DFT results

antifluorite lithium sulfide by DFT-LDA => computed VBM–CBM gap 3.15 eV
FeAs2 in Pnnm by GW (G0W0 from PBE) => computed VBM–CBM gap 0.44 eV [measured: band gap 0.2 eV (marcasite/loellingite type, 300 to 550 K, thermal gap, from slope Eg/2kT, resistivity vs temperature)]
double perovskite barium magnesium tungstate, at 10 GPa by HSE06@PBE => computed VBM–CBM gap 4.77 eV
yttrium nickel borocarbide in I4/mmm by DFT-LDA => computed VBM–CBM gap 0.00 eV [measured: band gap 0 eV (a metal, no gap)]
antifluorite sodium sulfide in Fm-3m by GGA-PBE => computed VBM–CBM gap 2.55 eV
rock-salt SrO in Fm-3m by GW (G0W0 from PBE) => computed VBM–CBM gap 4.93 eV [measured: band gap 5.7 eV]
Mg2ZnO3 (magnesium zinc oxide) in I4/mmm, +2.25% biaxial strain in the (001) plane by HSE06@PBE => computed VBM–CBM gap 4.26 eV
TlInS2-III in P63/mmc by r²SCAN => computed VBM–CBM gap 0.46 eV [measured: TlInS2 (monoclinic layered, C2/c): band gap 2.23 eV (300 K, optical measurements)]
YSeH in P-6m2 by optB86b-vdW => computed VBM–CBM gap 1.57 eV
rocksalt calcium sulfide in Fm-3m, +2% uniaxial strain along [001] by PBE0@PBE => computed VBM–CBM gap 4.21 eV [measured: unstrained CaS (Fm-3m): band gap 4.41 eV]
ordered In0.5Al0.5P in P-4m2, +2.4% biaxial strain in the (100) plane by B3PW91 => computed VBM–CBM gap 2.51 eV [measured: In0.5Al0.5P (alloy, F-43m): smallest direct gap 2.61 eV (film, 6e+17 carriers per cm³, p-type cladding layer in laser structure, photoreflectance)]
cubic boron phosphide by HSE => computed VBM–CBM gap 1.97 eV [measured: band gap 2.1 eV]
GaAl2N3 in I-4m2 by GGA-PBEsol => computed VBM–CBM gap 3.13 eV [measured: GaAl2N3 (alloy, P63mc): band gap 4.87 eV (film, optical transmittance and reflectance)]
Ga2AlN3 in Imm2 by DFT-LDA => computed VBM–CBM gap 2.83 eV [measured: Ga2AlN3 (alloy, P63mc): band gap 4.09 eV (film, photoluminescence peak)]
ordered Ba0.25Sr0.75F2 in Pm-3m by PBE0@PBE => computed VBM–CBM gap 9.52 eV
cubic perovskite CsF3Hg by HSE06@PBE => computed VBM–CBM gap 2.52 eV
wurtzite zinc oxide in P63mc, +2% biaxial strain in the (0001) plane, other dimensions held by GW (G0W0 from PBE) => computed VBM–CBM gap 1.76 eV [measured: unstrained ZnO (wurtzite, P63mc): band gap 3.37 eV (bulk)]
CsCl in F-43m by HSE => computed VBM–CBM gap 5.54 eV [measured: CsCl (CsCl type, Pm-3m): band gap 8.3 eV (mostly low-temperature values)]
antifluorite rubidium sulfide in Fm-3m by GGA-PBEsol => computed VBM–CBM gap 2.00 eV
B11 AgZr by PW91+SOC => computed VBM–CBM gap 0.00 eV
fcc calcium in Fm-3m by MS2 => computed VBM–CBM gap 0.00 eV [measured: band gap 0 eV (fcc, a metal, no gap)]
zincblende zinc telluride, +0.5% biaxial strain in the (001) plane by PBE0 => computed VBM–CBM gap 2.85 eV [measured: unstrained ZnTe (F-43m): band gap 2.26 eV (bulk)]
zinc-blende CdS in F-43m, at 6 GPa by GW (G0W0 from PBE) => computed VBM–CBM gap 2.14 eV [measured: CdS (zincblende, F-43m) at ambient pressure: band gap 2.4 eV (300 K, direct)]
marcasite iron disulfide in Pnnm by GW (G0W0 from PBE) => computed VBM–CBM gap 0.76 eV
YAu2 intermetallic in I4/mmm by r²SCAN => computed VBM–CBM gap 0.00 eV
rocksalt hafnium nitride, at 1.5 GPa by GGA-PBE => computed VBM–CBM gap 0.00 eV [measured: HfN (Fm-3m) at ambient pressure: band gap 0 eV (a metal, no gap)]
barium zinc tungstate in Fm-3m, at 2 GPa by WC => computed VBM–CBM gap 2.92 eV
ordered Mg0.5Cd0.5Se in P3m1 by WC => computed VBM–CBM gap 1.26 eV
B3 aluminum arsenide, -1.6% biaxial strain in the (110) plane by PBE+D4 => computed VBM–CBM gap 1.21 eV [measured: unstrained AlAs (zincblende, F-43m): band gap 2.15 eV (300 K, indirect)]
LiAg3Br4 in Pm-3m by GGA-PBEsol => computed VBM–CBM gap 0.61 eV
BInPSb in R3m, -1.5% biaxial strain in the (0001) plane by TPSS => computed VBM–CBM gap 0.28 eV
Zr2Si in I4/mcm by DFT-LDA => computed VBM–CBM gap 0.00 eV [measured: band gap 0 eV (tetragonal, metallic, no gap)]